CaNiSi2O6 (C2/c): theory against experiment

Bulk modulus
- calculated, r²SCAN: 126 GPa
- calculated, r2SCAN+U: 125 GPa
- calculated, r2SCAN+U+rVV10: 131 GPa
- measured: 124 GPa (single crystal, single-crystal X-ray P-V data to 7.76 GPa)

Static dielectric constant
- calculated, r2SCAN+U, with HSE06's ε∞: 8.2
- calculated, r2SCAN+U and HSE06: 8.22
- measured: 8.3 (monoclinic C2/c, ceramic, at 8-12 GHz, corrected for porosity)
- measured: 9.05 (ceramic, at 1 MHz, 94.8% dense, not porosity corrected)

Volume
- calculated, rigid-ion Morse (force field): 11.16 Å³/atom
- calculated, MACE-MPA-0 (machine-learned potential): 11.37 Å³/atom
- calculated, r²SCAN: 10.89 Å³/atom
- calculated, PBE: 11.28 Å³/atom
- calculated, r2SCANh: 10.84 Å³/atom
- calculated, r2SCAN+U: 10.93 Å³/atom
- calculated, r2SCAN+U+rVV10: 10.81 Å³/atom
- calculated, PBE+U: 11.29 Å³/atom
- calculated, HSE06: 11 Å³/atom
- calculated, PET-OMat-S (machine-learned potential): 11.31 Å³/atom
- measured: 10.89 Å³/atom (diffraction)